orthorhombic Cr2SiO4 (Fddd) was studied in rev-vdW-DF2, where its volume equals 10.9 Å³ per atom. Measurements on it find a volume of 10.89 Å³/atom (diffraction).
ZrB12 (Fm-3m) was studied in PBE0, where its volume equals 7.7 Å³ per atom. In the lab, it shows a volume of 7.82 Å³/atom (293 K, diffraction).
Within PBE, monoclinic Rb4Ge(P2S6)2 (C2/c) is found to have a volume of 30.7 Å³ per atom. When Rb4Ge(P2S6)2 (C2/c) is measured, the volume is 27.35 Å³/atom (293 K, diffraction).
Within r2SCAN, CsCl-type LuPd (Pm-3m) is found to have a volume of 20.1 Å³ per atom. Measurements on it find a volume of 19.91 Å³/atom (diffraction).
Within r²SCAN+D4, rock-salt RbBr (Fm-3m) is found to have a volume of 41.0 Å³ per atom. Experiment gives RbBr (Fm-3m) a volume of 40.65 Å³/atom (diffraction).
lacunar spinel GaV4Se8 (F-43m) was studied in B3LYP, where its volume equals 22.9 Å³ per atom. When GaV4Se8 (F-43m) is measured, the volume is 20.02 Å³/atom (diffraction).
Nd4InSbS9 (P43212) was studied in BLYP, where its volume equals 26.5 Å³ per atom. Experimentally, it has a volume of 23.53 Å³/atom (293 K, diffraction).
Within revPBE, cubic PdGa (P213) is found to have a volume of 15.6 Å³ per atom. Experimentally, it has a volume of 14.68 Å³/atom (295 K, diffraction).
Within r²SCAN+D3, orthorhombic KClO4 (Pnma) is found to have a volume of 14.5 Å³ per atom. Experiment gives it a volume of 14.80 Å³/atom (120 K, diffraction).
Within PBE, FeBr2 (P-3m1) is found to have a volume of 28.9 Å³ per atom. Measurements on FeBr2 (P-3m1) find a volume of 25.63 Å³/atom (293 K, diffraction).
Within PBE0, monoclinic BeAl6O10 (P21/c) is found to have a volume of 8.6 Å³ per atom.
Within vdW-DF-cx, monoclinic Tl2TeI6 (P21/c) is found to have a volume of 39.1 Å³ per atom. Experiment gives it a volume of 40.12 Å³/atom (diffraction).
monticellite (CaMgSiO4) (Pnma) was studied in vdW-DF2, where its volume equals 12.8 Å³ per atom. In the lab, it shows a volume of 12.24 Å³/atom (diffraction).
stannite Cu2ZnSnSe4 was studied in r²SCAN0, where its volume equals 23.0 Å³ per atom. As measured, it has a volume of 22.93 Å³/atom (diffraction).
tetragonal Hf3Ge2 (P4/mbm) was studied in r²SCAN+D3, where its volume equals 18.5 Å³ per atom.
delta-AlO(OH) (Pmn21) was studied in revTPSS, where its volume equals 7.2 Å³ per atom. In the lab, AlO(OH) (Pmn21) shows a volume of 7.05 Å³/atom (diffraction).